TiPt$_{7}$ (space group I4/mmm) / r2SCAN / atomic volume 15.2 Å³ per atom
Li$_{2}$HfF$_{6}$ (space group P-31m), external pressure of 3 GPa / r2SCAN+SOC / atomic volume 10.4 Å³ per atom [experiment: Li2HfF6 (P-31m) at ambient pressure: volume = 11.06 Å³/atom (293 K, diffraction)]
Y$_{2}$Pt$_{6}$Al (space group C2/m) / SG4 / atomic volume 17.6 Å³ per atom
C$_{4}$H$_{2}$N$_{4}$S$_{4}$ (space group C2/c) / r2SCAN+D3(BJ)-ATM / atomic volume 14.5 Å³ per atom [experiment: volume = 15.05 Å³/atom (291 K, diffraction)]